Calculated properties

[r²SCAN+rVV10] (133)-oriented FeNb8 surface (space group Fmmm): surface energy = 2.5 J/m2
[G₀W₀@r²SCAN] kesterite copper zinc germanium sulfide, gap: G0W0, wavelength: 248, thickness: 500: calculated band gap by G0W0 to which the spectrum is moved = 1.47 eV [lab value: band gap = 2.07 eV (300 K, optical transmission)]
[r2SCAN meta-GGA] Mo7Nb (space group Fm-3m): spin polarisation of the current, negative for the minority spin = 0.00 %, lowest plasma frequency of any direction = 6.87 eV, highest plasma frequency of any direction = 6.87 eV, resistivity times mean free path = 5.6 10⁻¹⁶ Ω m², resistivity times mean free path, along the best axis = 5.6 10⁻¹⁶ Ω m², resistivity times mean free path, along the worst axis = 5.6 10⁻¹⁶ Ω m²
[r2SCAN meta-GGA] Cs8KAu4 (space group I4/m) (remark: the magnetic order is undecided): magnetic moment = 0.1 μB/atom
[HSE06 hybrid DFT] BaAu2Se2 (space group I41/amd): magnetic moment = 0.0 μB/atom
[r2SCAN meta-GGA] Bi10Te3 (space group R-3m): density = 8.87 g/cm³, energy above competing phases = 113 meV/atom, cohesive energy = 2.27 eV/atom, states at Fermi level = 0.12 per eV per atom
[r2SCAN meta-GGA] CaMnSb2 (space group P4/nmm): density = 5.38 g/cm³, energy above competing phases = -20 meV/atom, cohesive energy = 3.29 eV/atom, states at Fermi level = 0.16 per eV per atom [lab value: CaMnSb2 (SrZnSb2 type, Pnma): density = 5.43 g/cm³ (single crystal, X-ray density, X-ray diffraction)]
[r²SCAN+rVV10] ZnRbBr3 (space group Cmc21): volume = 32 Å³/atom
[r²SCAN+rVV10] RhBiS (space group P213): calculated least direct gap = 0.94 eV
[HSE06 hybrid DFT] ordered In0.75Ga0.25P (space group P-43m): lattice thermal conductivity along a at 300 K by the Boltzmann equation in HSE06 = 54.57 W/(m K), lattice thermal conductivity along b at 300 K by the Boltzmann equation in HSE06 = 54.57 W/(m K), lattice thermal conductivity along c at 300 K by the Boltzmann equation in HSE06 = 54.57 W/(m K), free path beyond which half of the heat is carried at 300 K by the Boltzmann equation in HSE06 = 618.8 nm, mean lattice thermal conductivity with one isotope of each element at 300 K by the Boltzmann equation in HSE06 = 55.47 W/(m K), share of the heat-carrying phonons' scattering that is by four-phonon collisions at 300 K by the Boltzmann equation in HSE06 = 25.0 %
[r2SCAN meta-GGA] BiRu2Dy5 (space group I4/mcm): mean ε2 of the transitions between bands from 800 to 2500 nm = 35.1, mean absorption of a small sphere in water from 700 to 1350 nm = 5.3 μm² per μm³, mean absorption of a small sphere in water from 400 to 700 nm = 14.6 μm² per μm³
[HSE06 hybrid DFT] MnBa2TeO6 (space group Fm-3m): free path beyond which half of the heat is carried at 300 K by the Boltzmann equation in HSE06 = 17.0 nm, share of the heat-carrying phonons' scattering that is by four-phonon collisions at 300 K by the Boltzmann equation in HSE06 = 16.5 %
[r²SCANh] BaGe2O5 (space group Cmce): calculated least direct gap = 3.78 eV, calculated band gap with spin-orbit coupling = 3.78 eV, density = 6.18 g/cm³, energy above competing phases = 31 meV/atom
[r2SCAN meta-GGA] Ti4GaN3 (space group P63/mmc): resistivity at 300 K of a square wire 8 nm wide in r2SCAN = 100.7 μΩ cm
[DFT (PBEsol)] (103)-oriented CuSmSb2 surface (space group P4/nmm): surface energy = 0.9 J/m2
[r²SCAN+DMFT at 600 K with no U on the anions, paramagnetic, at long wavelengths] NiAs2O6 (space group P-31m): long-wave refractive index by DMFT = 2.02
[r²SCAN+rVV10] indium monosulfide (InS) (space group P3m1), (01-13) surface plane (remark: perhaps lowered by a distortion): surface energy = 0.3 J/m2
[HSE06 hybrid DFT] PrLiO2 (space group P21/c): volume = 13 Å³/atom
[HSE06+D3] Bi4SiS7 (space group P-3m1): volume = 23 Å³/atom
[r2SCAN meta-GGA] V2LiN3 (space group Cmcm): bulk modulus = 118 GPa
[r2SCAN meta-GGA] Ni3Li5N3 (space group P-62m): density = 3.36 g/cm³, energy above competing phases = -36 meV/atom, cohesive energy = 3.70 eV/atom, states at Fermi level = 0.30 per eV per atom
[r2SCAN meta-GGA] Ti2ScN (space group Cmmm): redness a* less yellowness b* = -12.3
[r2SCAN meta-GGA] BeGeAsP (space group Cc), (221) surface: surface energy = 1.1 J/m2
[Ziman's formula (on r²SCAN's electron-phonon coupling, with PBEsol's spin-orbit correction)] Bi4Ba10O3 (space group I4/mmm): rise of the phonon-limited resistivity with temperature at 300 K = 0.346 % per K
[r²SCANh] ordered ZnSn0.5Ge0.5N2 (space group Pmn21): formation energy = -0.2 eV/atom
[r2SCAN meta-GGA] BiSc(PO4)2 (space group I-4m2), (100) surface: ionization potential = 7.5 eV
[r2SCAN meta-GGA] lithium boron nitride (Li3BN2) (space group P42/mnm): formation energy = -1.0 eV/atom [lab value: formation enthalpy = -534.5 kJ/mol (high-temperature oxide melt drop solution calorimetry)]
[r2SCAN meta-GGA] Ir3Fe9B4 (space group Pm): volume = 11 Å³/atom
[HSE06 hybrid DFT] NaGaSi2O6 (space group C2/c): volume = 11 Å³/atom [lab value: volume = 10.40 Å³/atom (110 K, diffraction)]
[r²SCAN+U] UCaLi2F8 (space group I-4): calculated band gap = 1.9 eV
[r²SCAN+rVV10] (105)-oriented HgCuAgGeTe4 surface (space group I-4): surface energy = 0.5 J/m2
[r2SCAN meta-GGA] Cu8Mg3Li (space group R3m): magnetic moment = 0.0 μB/atom